Simulation summary

Compound  Symmetry  Functional  Remark  Computed bandgap energy [eV]  measured
Cs2Sc4O7  P21/c  r²SCAN+rVV10  -  4.27  -
tetragonal Sr2BaSiO5  No. 140  HSE06  -  5.43  -
Sm2Ti2O7  Fd-3m  r²SCAN  4f levels left out  3.29  optical gap 3.8 eV (pyrochlore, powder, 298 K, direct, UV-visible absorption Tauc plot)
SrCu2SiS4  P3121  HSE06  -  3.29  band gap 3.04 eV (powder, 295 K, diffuse reflectance)
grossite monocalcium dialuminate  -  GW (G0W0@r²SCAN)  -  7.25  -
orthorhombic GaPbF7  No. 74  HSE06  -  5.21  -
tetragonal Hf3Ba3RbO8F3  No. 129  HSE06  -  5.04  -
(COS)(PF5)7  P3m1  DD-r²SCANH  -  10.04  -
orthorhombic AgLi11F12  No. 47  r²SCAN  -  3.86  -
trigonal SiAs4Te7  No. 164  HSE06  -  0.36  -
orthorhombic HfAgCsTe3  No. 63  HSE06  -  0.36  -
Sr17O16(O2)  P-6m2  r²SCAN  -  2.48  -
LiTl11Pa4F32  Pm  PBE0  -  5.36  -
hexagonal Y2Sc2O6H2Se  No. 194  G0W0 with spin-orbit coupling  -  3.25  -
trigonal Mo2Sc3Bi3Se10S3  No. 149  HSE06+D3  -  1.12  -
monoclinic Hf4CaN6  No. 10  HSE06  -  2.37  -
Pb4Pt3Sn5O24  P2  HSE06  -  1.67  -
monoclinic BeSrBa2O4  No. 14  HSE06  -  4.32  -
Ga4SnSb2Te  I-42m  HSE06  -  0.79  -
monoclinic VBi25O40  No. 5  HSE06  -  2.96  -
tetragonal TlHg2I  No. 139  HSE06 with spin-orbit coupling  -  0.00  -
cubic Ni5O8  No. 212  r²SCAN+U  -  0.12  -
delafossite copper(I) gallium oxide  No. 166  r²SCAN+rVV10  -  1.32  band gap 2.55 eV (powder, optical absorption)
cubic Al4Ni3YO12  No. 204  HSE06  -  3.22  -
orthorhombic ZrTm2S5  No. 62  HSE06  4f levels left out  2.08  -
orthorhombic BiCs3S4  No. 62  HSE06  -  2.28  -
rhombohedral Sc2SeS  No. 166  LDA  -  0.00  -
tetragonal HgPd9Ca2  No. 123  r²SCAN  -  0.00  -
tetragonal SnThO2F2  No. 99  optB86b-vdW  -  2.76  -
orthorhombic Hf2Al2Ca2O9  No. 60  r²SCAN  -  5.74  -
orthorhombic Mg2K2AsP  No. 53  HSE06  -  2.16  -
tetragonal MoTh2O5  No. 87  r²SCAN  -  0.56  -